Computed values

- HfZrSe₂Te₂ [P2/m, #10], ultrathin sheet, 2-layer slab: PBE+D3(BJ) mean density of states in a window of roughly ±0.2 eV centred on E_F 0.199 states/eV per atom
- erlichmanite (osmium(IV) sulfide), (001) surface plane, 8.5 Å thin film: GGA-PBE nearest-neighbor distance averaged over all atoms 2.264 angstrom, vertical distance between the film's topmost and bottommost nuclei 6.920 angstrom, minimum nearest-neighbour distance 2.220 angstrom
- LiGe₂N₃(110) surface [Cmc2₁, #36], 4.8 Å thin film: r²SCAN E_vac − E_VBM 5.54 eV
- tantalum disilicide, slab model of the (001) surface, thickness ≈ 8 Å: GGA-PBEsol mean density of states in a window of roughly ±0.2 eV centred on E_F 0.389 states/eV per atom
- niobium(IV) sulfide(100) surface [P4₂/mnm, #136], 9.0 Å thin film: GGA-PBE (remark: doubtful: it includes the strain energy of another functional's geometry) E_surf 0.41 J m-2
- WNi [P4/mmm], (110) surface, 5.6 Å film: GGA-PBE mean density of states in a window of roughly ±0.2 eV centred on E_F 1.047 states/eV per atom
- Zn₂PI [R3m, #160], ultrathin sheet, 1L nanosheet: PBE+D3(BJ) E_form -0.28 eV/atom
- tetragonal rutile tin(IV) oxide(100) surface, 9.7 Å thin film: GGA-PBEsol E_vac − E_VBM 8.02 eV; vs expt.: SnO2 (P42/mnm): ionisation energy 8.6 eV
- copper thiochromite [I4₁/amd, #141]: GGA-PBEsol mean density of states in a window of roughly ±0.4 eV centred on E_F 0.407 states/eV per atom, spin polarization around the Fermi energy 80.88 %, largest single-site spin moment (m_max) 2.746 Bohr magnetons
- rock-salt hafnium(IV) carbide(001) surface [Fm3̄m, #225], 4.6 Å thin film: GGA-PBE workfunction 3.09 eV; vs expt.: HfC (Fm-3m): work function 3.4 eV
- MgZn2O3 [C2/m], (100) surface, 4.5 Å film: PBE+D3(BJ) workfunction 4.20 eV
- fcc Ir [Fm-3m]: GGA-PBEsol mean density of states in a window of roughly ±0.4 eV centred on E_F 0.948 states/eV per atom, G_VRH 243.4 GPa, isotropic Young's modulus in the Voigt–Reuss–Hill (VRH) scheme 604.8 GPa, c11 651.8 GPa, c12 260.9 GPa, c44 281.9 GPa; vs expt.: shear modulus 214 GPa, Young's modulus 517 GPa (polycrystal, annealed), C11 580 GPa (fcc, 298 K), C12 242 GPa (single crystal, 300 K), C44 256 GPa (single crystal, 300 K)